DFT results

| formula | space group | case | functional | remark | result | measured |
|---|---|---|---|---|---|---|
| Ba4P2S | Cmce | - | DFT (r2SCAN) | - | volume 38.7 Å³ per atom | - |
| TiNi2 | Cmcm, orthorhombic | - | r2SCAN+rVV10 | - | energy of formation -0.40 eV per atom | - |
| Zr3PtAl3Si2 | P-62m, hexagonal | - | optB86b-vdW | - | volume 17.0 Å³ per atom | - |
| BaCuAl2 | R-3m, rhombohedral | in the unit cell of BaPtAl2 | DFT-PBEsol | doubtful | Drude plasma energy (in the basal plane) 5.008 eV; Drude plasma energy (along c) 3.153 eV | - |
| ZrTiNbN3 | Imm2, orthorhombic | - | MACE-MPA-0 (machine-learned potential) | - | volume 11.0 Å³ per atom | - |
| ZrRuN | P4/nmm, tetragonal | - | DFT-PBEsol | - | volume 12.6 Å³ per atom | - |
| HfRhCuZn | I-4m2, tetragonal | - | hybrid DFT (HSE06) | - | lowest optical phonon at the zone centre (negative if imaginary) 110.7 cm⁻¹ | - |
| α-ThSi2-type lanthanum digermanide | - | - | HSEsol | without LO-TO splitting | top optical phonon 226 cm⁻¹ | - |
| W2ZnO4 | Fd-3m, cubic | biaxially strained by -2.25% in the (111) plane, cell otherwise fixed | hybrid DFT (HSE06) | - | density of states within about 0.4 eV of the Fermi level 0.270 states/eV per atom; energy relative to the unstrained cell 18.92 meV/atom; mean in-plane stress, positive in tension -12.91 GPa | - |
| weberite strontium pyroantimonate | - | (001)-plane biaxial strain: -0.8% | DFT (r2SCAN) | - | volume 13.5 Å³ per atom | - |
| GdScO2 | R-3m, rhombohedral | at a pressure of 12 GPa | PBEsol+SOC | - | net moment 1.73 μB per atom | - |
| WPt3S8 | P-3m1, trigonal | - | rVV10 | - | bulk modulus 51 GPa | - |
| L10 PtMn | - | +0.8% strain applied along the [001] axis | PBEsol+DMFT | - | calculated band gap 0.00 eV | unstrained PtMn (P4/mmm): band gap = 0 eV (metallic, no gap) |
| Mg2AuN | R3m, rhombohedral | - | DFT-PBEsol | without LO-TO splitting | top optical phonon 515 cm⁻¹ | - |
| NaAuGeSe2 | P2/c, monoclinic | - | DFT-PBEsol | - | volume 24.4 Å³ per atom | - |
| copper niobate (CuNb2O6) | P-1, triclinic | - | optPBE-vdW | not the ground state; doubtful: the gap is so narrow that the bands may be inverted | mean electron mass 2.04 electron masses | - |